Cd4SnS5 (I4/mmm), at 1 GPa by MS0 → V/N 21.0 Å³ per atom
ordered Na1.75Li0.25Te (No. 215) by PET-OMat-S (machine-learned potential) → V/N 31.7 Å³ per atom
ordered Mg0.5Zn0.5O (No. 8) by MACE-MPA-0 (machine-learned potential) → V/N 12.3 Å³ per atom
sodium indium selenide (NaInSe2) (No. 164), biaxial ε∥ = -1%, (0001) plane by PET-OMat-S (machine-learned potential) → V/N 24.8 Å³ per atom; vs expt.: unstrained NaInSe2 (R-3m): volume = 23.79 Å³/atom (diffraction)
Mn-Al compound MnAl4 (No. 229) by DFT-PBEsol → V/N 17.3 Å³ per atom
WZrC2 (P-6) by r2SCAN+SOC → V/N 12.2 Å³ per atom
ordered MgSi0.75Ge0.25N2 (No. 1), uniaxially strained by +2.4% along [010] by DFT-PBEsol → V/N 11.0 Å³ per atom
ordered Si0.5Ge0.25Sn0.25 (No. 160), biaxial ε∥ = +1.6%, (0001) plane by GFN1-xTB (tight binding) → V/N 25.1 Å³ per atom